Simulation summary

Task: estimate the r²SCAN result for CoFeNiPt(100) (I4̄m2) (5.5 Å film).
Answer: theoretical band gap 0.0 eV

Q: What does HSE06+D3(BJ) give for Mo₅S₃Se₇ (Cm)?
A: The theoretical smallest direct gap is 1.844 eV and the hole mass (harmonic mean over directions) is 0.792 m_e.

Q: What does vdW-DF-cx give for AlCuIrTi(110) (F4̄3m) (4.3 Å film)?
A: The theoretical band gap is 0.0 eV.

Task: estimate the PBEsol result for Br₂Cl₄CsRbRu (I4̄m2).
Answer: net moment 0.2 μB/atom

Q: What does PBEsol+SOC give for Br₃InSn (R3̄)?
A: The hole mass (harmonic mean over directions) is 0.564 m_e.

Q: What does PBEsol give for a La dopant on a Ce site (La_Ce) in CeCsCuS₃ (Cmcm) (1 in 6)?
A: The theoretical widest gap near the Fermi level is 0.830 eV and the theoretical gap between filled and empty levels is 0.000 eV.

Q: What does LDA give for Hf substituting for Ti (6-fold site) in Ti4C3Ge (P63/mmc) (12.5% Hf)?
A: The density of states within about 0.4 eV of the Fermi level is 0.271 states/eV per atom.

Experiment gives AsTeU (P4/nmm) a volume of 25.36 Å³/atom (diffraction).
Q: What does PET-OMat-S (machine-learned potential) give for AsTeU (P4/nmm)?
A: The volume is 25 Å³/atom.

Task: estimate the r2SCAN-L result for Sc substituting for Zr (site 1 of 2) in Hf4Zr3Ti (Pmn21) (1 in 12).
Answer: density of states within about 0.4 eV of the Fermi level 1.019 states/eV per atom

Task: estimate the r²SCAN result for a Zn dopant on an Ag site (Zn_Ag) in AgMg₄Rh (P4/mmm) (1 in 4) (remark: doubtful).
Answer: density of states within about 0.4 eV of the Fermi level 0.298 states/eV per atom

Q: What does r²SCAN give for a sheet of OsTlOCl4 (C2/m) (1 layer) (remark: doubtful)?
A: The density of states within about 0.2 eV of the Fermi level is 0.448 states/eV per atom.

Task: estimate the PET-MAD-S 1.6+D3(BJ) (machine-learned potential) result for FrRb₂TaTe₄(001) (I4̄2m) (9.2 Å film).
Answer: surface energy 0.2 J/m2

Q: What does HSE06+D3 give for an isolated sheet of BSe (R3m) (1 layer)?
A: The theoretical smallest direct gap is 4.293 eV and the hole mass (harmonic mean over directions) is 0.210 m_e.

Q: What does r2SCAN50 give for a neutral O interstitial (Oᵢ) in clinohedrite (CaH₂O₅SiZn) (40-atom cell)?
A: The theoretical widest gap near the Fermi level is 9.027 eV and the theoretical gap between filled and empty levels is 9.027 eV.

Q: What does LDA give for a (010) film of RbAg2Cl3 (about 8 Å thick (on the ordered crystal's own axes))?
A: The ionization energy is 5.9 eV.

Task: estimate the HSE12s result for CN₃Nb₃W(112̄0) (P3m1) (5.9 Å film).
Answer: theoretical band gap 0.0 eV

Q: What does PBEsol give for Al₄Ir₅W(110) (P4/mmm) (6.2 Å film)?
A: The theoretical band gap is 0.0 eV.

Q: What does LDA give for a neutral La antisite on the Ba site (La_Ba) in Ba₂LaO₆Ru (P1̄) (30-atom cell) (remark: not the ground state)?
A: The net spin moment of the cell is 8 μB and the largest spin moment on one atom is 1.562 μB.

Q: What does PBEsol give for Hf6Sn2Ge (P-62m)?
A: The elastic constant C33 is 171.4 GPa, the elastic constant C44 is 81.79 GPa, the Poisson's ratio (Hill average) is 0.277, the longitudinal speed of sound in a polycrystal is 4.238 km/s, the transverse speed of sound in a polycrystal is 2.355 km/s and the elastic Debye temperature is 284.6 K.

When undoped Cu3N (anti-ReO3, Pm-3m) is measured, the optical gap is 1.92 eV (UV-vis absorption).
Task: estimate the HSE06 result for a Co dopant on a Cu site (Co_Cu) in cubic Cu₃N (1 in 24).
Answer: theoretical widest gap near the Fermi level 0.785 eV, theoretical gap between filled and empty levels 0.785 eV, net spin moment of the cell 2 μB and largest spin moment on one atom 1.882 μB

Q: What does PET-OMat-S (machine-learned potential) give for Co₂Rh(100) (P4/nmm) (6.5 Å film)?
A: The surface energy is 2.3 J/m2.

Task: estimate the r2SCAN+SOC result for the (10-10) surface of Sc3Ru2Ir (P-3m1) (11.7 Å film) (remark: doubtful: it includes the strain energy of another functional's geometry).
Answer: surface energy 2.3 J/m2

Task: estimate the HISS result for B₄RuU (Cmmm).
Answer: density of states within about 0.4 eV of the Fermi level 0.223 states/eV per atom

Task: estimate the r²SCAN result for AcCuO₆Te(112̄0) (P312) (7.8 Å film).
Answer: net moment 0.1 μB/atom

Q: What does PBEsol give for a neutral Cs-site vacancy (V_Cs) in At₂Cl₂Cs₂Pb (I4/mmm) (35-atom cell) (remark: doubtful)?
A: The net spin moment of the cell is 0.455 μB and the largest spin moment on one atom is 0.051 μB.

Q: What does r2SCAN+D3(BJ) give for an isolated sheet of ReTe₂ (P1̄) (2 layers)?
A: The ionization energy is 4.7 eV.

Task: estimate the PBEsol result for the (0001) surface of CaMg3 (P63/mmc) (10.6 Å film).
Answer: work function 3.6 eV

Task: estimate the r2SCAN+SOC result for AgSnZnZr (Pmmm).
Answer: density of states within about 0.4 eV of the Fermi level 0.338 states/eV per atom

Q: What does HSE06+D3 give for a sheet of Mg2Ga2S5 (P-3m1) (2 layers)?
A: The mean electron mass is 0.20 m_e.

Task: estimate the MS-PBEl result for a neutral V vacancy in TiV2Si6 (C222) (36-atom cell).
Answer: density of states within about 0.4 eV of the Fermi level 0.366 states/eV per atom

Q: What does HISS give for PdPtRuTa (Pmmm)?
A: The density of states within about 0.4 eV of the Fermi level is 0.432 states/eV per atom.

Task: estimate the r²SCAN result for Ba₃Ge₄Pd₂(110) (C2/m) (7.9 Å film).
Answer: density of states within about 0.2 eV of the Fermi level 0.654 states/eV per atom